When LiLuNiSi (space group F-43m) is calculated with DFT-PBEsol, the lowest optical phonon at the zone centre (negative if imaginary) is 186.5 cm⁻¹. We ran hybrid DFT (HSE06) on LiHf2Cl6 (space group P-31m) (at 1.5 GPa) and found that its calculated band gap is 0.0 eV. When MnFe7 (space group Fm-3m) is calculated with SevenNet-l3i5 (machine-learned potential), the energy of formation is 0.0 eV per atom. We ran DFT (LDA) on PbSnZnSe3 (space group No. 107) (remark: doubtful: it includes the strain energy of another functional's geometry) and found that its energy of formation is -0.4 eV per atom. We ran hybrid DFT (HSE06) on Zn2SnSiAs4 (space group No. 82) and found that its calculated band gap is 1.4 eV. We ran AM05 on Ti6CoPt (space group I4/mmm) (remark: doubtful: it includes the strain energy of another functional's geometry) and found that its energy of formation is -0.3 eV per atom. When Zr2WC2 (space group No. 127) is calculated with r²SCAN+SOC, the density of states within about 0.2 eV of the Fermi level is 0.242 states/eV per atom. When Ta2O5 (space group C2/m) is calculated with hybrid DFT (HSE06), the calculated smallest direct gap is 4.890 eV and the hole mass (harmonic mean over directions) is 1.246 m_e. In the lab, Ta2O5 (Amm2) shows a band gap of 4.0 eV (powder, diffuse reflectance). We ran rev-vdW-DF2 on InMnI3 (space group No. 12) and found that its volume is 39 Å³ per atom. When Hf5Ga3 (space group No. 123) is calculated with PET-OMat-S (machine-learned potential) (remark: doubtful: it relaxed to a cell whose proportions differ from the given one's by over 8%), the volume is 20 Å³ per atom. Experiment gives Hf5Ga3 (P63/mcm) a volume of 19.48 Å³/atom (diffraction). We ran r²SCAN+D3(BJ) on hexagonal Sb2Te (space group P-3m1) (+3% uniaxial strain along [11-20], other dimensions held) and found that its mean distance to the nearest neighbour is 2.981 Å, its shortest distance from Te to its first shell of neighbours is 3.000 Å and its longest distance from Te to its first shell of neighbours is 3.194 Å. When Cr6InSi (space group No. 200) (under biaxial strain of -1% in the (001) plane) is calculated with PET-OMat-S (machine-learned potential), the volume is 13 Å³ per atom. We ran vdW-DF2 on Ni3O8 (space group No. 148) (remark: doubtful: it includes the strain energy of another functional's geometry) and found that its energy of formation is -0.6 eV per atom. When Ba2Ge2AsP3 (space group No. 5) ([001] axis strained uniaxially by +0.8%) is calculated with vdW-DF-C09, the volume is 26 Å³ per atom. We ran GW (G₀W₀@r²SCAN) on C10H6B2F4N4 (space group C2/m) (at 2 GPa) and found that its calculated smallest direct gap is 6.489 eV. When SrPdSn2 (space group Cmcm) is calculated with PET-OMat-S (machine-learned potential), the volume is 27 Å³ per atom.